Simulation summary

We ran r²SCAN+D3(BJ) on wurtzite ZnS (P63mc) (+3.6% shear strain between [1-100] and [11-20]) and found that its electron effective mass is 0.20 m_e. In experiments on unstrained ZnS (P63mc), the electron mass is 0.28 m_e (experimental value quoted from Madelung's 1992 compilation).
When In2Mg2O5 (No. 194) is calculated with DFT-PBEsol, the electron effective mass is 0.24 m_e.